First-principles data

In the lab, InSb (F-43m) shows an electron affinity of 4.59 eV. When the (112̄0) surface plane of wurtzite indium(III) antimonide (7.0 Å film) is calculated with GGA-PBE, the electron affinity (EA) is 4.16 eV.
We ran HSE on a 2D sheet of monoclinic AlInS₃ [Cm] (1 layer) (remark: doubtful) and found that its electron affinity (EA) is 4.95 eV.
We ran optB88-vdW on the (100) surface plane of tetragonal AsIn₂Sb [P4̄m2] (11.4 Å film) and found that its electron affinity (EA) is 4.28 eV.
When the (112̄0) surface plane of rhombohedral Be₄CdS₃Se₂ [R3m] (5.4 Å film) is calculated with HSE, the electron affinity (EA) is 3.37 eV.
When a sheet of SnSSe [C2/m] (3 layers) is calculated with PBE+D3(BJ), the electron affinity (EA) is 5.28 eV.
Measurements on AlN (P63mc) find an electron affinity of 1.9 eV. When the (10-10) surface of layered hexagonal AlN [P63/mmc] (8.6 Å film) is calculated with PBE0@PBE, the electron affinity (EA) is 2.18 eV.
We ran LDA on the (112̄0) surface plane of rhombohedral Ge₃Si [R3m] (9.8 Å film, hydrogen-capped) and found that its electron affinity (EA) is 3.66 eV.
We ran HSE on the (112̄0) surface plane of trigonal Mg₂O₃Zn [P3̄m1] (9.0 Å film) and found that its electron affinity (EA) is 2.66 eV.
When a 2D sheet of trigonal platinum(IV) sulfide [P3̄m1] (4 layers) is calculated with PBE+D3(BJ), the electron affinity (EA) is 4.86 eV.
When the (001) surface plane of monoclinic Ga₂Ge₂O₇ [C2/c] (13.9 Å film) is calculated with LDA, the electron affinity (EA) is 5.09 eV.
We ran GGA-PBE on a film with its surfaces parallel to the (100) planes of GaInO₃ (about 13 Å thick (on the ordered crystal's own axes), with Sc for the outermost In) and found that its electron affinity (EA) is 3.92 eV.
Experiment gives GaAs (cubic, F-43m) an electron affinity of 4.07 eV. When the (112̄0) surface plane of 2H-gallium(III) arsenide (12.0 Å film) is calculated with GGA-PBEsol, the electron affinity (EA) is 3.93 eV.
We ran GGA-PBEsol on the (010) surface plane of orthorhombic Pb₃SSe₂ [Immm] (9.1 Å film) and found that its electron affinity (EA) is 3.72 eV.
We ran GGA-PBE on the (0001) surface plane of ilmenite-type MnNiO₃ (9.1 Å film) (remark: not the ground state; doubtful) and found that its electron affinity (EA) is 4.52 eV.
When the (112̄0) surface plane of trigonal AlAsPTl [P3m1] (8.2 Å film) is calculated with GGA-PBEsol, the electron affinity (EA) is 4.17 eV.
Experimentally, InN (P63mc) has an electron affinity of 5.8 eV (approximate value). When the (10-10) surface of wurtzite InN [P63mc] (12.2 Å film) is calculated with LDA, the electron affinity (EA) is 5.26 eV.
When the (010) surface plane of monoclinic Ba₂BiO₆Ta (6.1 Å film) is calculated with GGA-PBE, the electron affinity (EA) is 2.27 eV.
When a 2D sheet of orthorhombic In₂SeTe [Pmn2₁] (2 layers) is calculated with LDA, the electron affinity (EA) is 4.63 eV.
We ran HSE06@PBE on the (010) surface of ZrGeO4 [Cmmm] (10.0 Å film) and found that its electron affinity (EA) is 5.65 eV.
Experiment gives BiSeI (Pnma) an electron affinity of 4.1 eV (film, UPS ionisation energy minus the measured optical gap). We ran HSE on the (010) surface of BiSeI [Pnma] (4.2 Å film) and found that its electron affinity (EA) is 3.95 eV.
When the (101̄0) surface plane of wurtzite aluminium phosphide [P6₃mc] (16.8 Å film) is calculated with vdW-DF-cx, the electron affinity (EA) is 3.98 eV.
In the lab, ZrO2 (phase not stated) shows an electron affinity of 2.4 eV. When the (001) surface of monoclinic ZrO2 [P21/c] (8.0 Å film) is calculated with GGA-PBE, the electron affinity (EA) is 3.18 eV.
When SnO2 (P42/mnm) is measured, the electron affinity is 4.8 eV. When the (101) surface plane of rutile stannic oxide [P4₂/mnm] (10.8 Å film) is calculated with r2SCAN+D3(BJ), the electron affinity (EA) is 6.18 eV.
We ran LDA on a 2D sheet of monoclinic Hf₂S₅Se₃Zr₂ [Cm] (1 layer) and found that its electron affinity (EA) is 5.58 eV.
We ran SCAN on V_Se⁰ in a sheet of GaSSeTl (36-atom cell) (remark: doubtful) and found that its electron affinity (EA) is 4.74 eV.
We ran GGA-PBEsol on a 2D sheet of monoclinic PtSe₄Sn [C2/m] (1 layer) and found that its electron affinity (EA) is 4.68 eV.
When the (112̄0) surface plane of trigonal CdHgSSe [P3m1] (4.2 Å film) is calculated with GGA-PBE, the electron affinity (EA) is 3.78 eV.
We ran GGA-PBEsol on the (112̄0) surface plane of hexagonal LiNa₃S₄ [P6̄m2] (8.6 Å film) and found that its electron affinity (EA) is 2.89 eV.
When the (112̄0) surface plane of trigonal BeS₃Zn₂ [P3m1] (7.3 Å film) is calculated with rSCAN, the electron affinity (EA) is 3.02 eV.
We ran r²SCAN on the (001) surface plane of scheelite-type INaO₄ (14.7 Å film) and found that its electron affinity (EA) is 5.94 eV.
When LiNbO3 (R3c) is measured, the electron affinity is 1.5 eV. We ran GGA-PBEsol on the (0001) surface of ilmenite-type LiNbO3 [R-3] (14.2 Å film) and found that its electron affinity (EA) is 2.76 eV.
When the (010) surface plane of orthorhombic CaF₄Mg [Cmmm] (7.1 Å film) is calculated with PBE+D3 (remark: doubtful: the cell isn't fully relaxed), the electron affinity (EA) is 2.68 eV.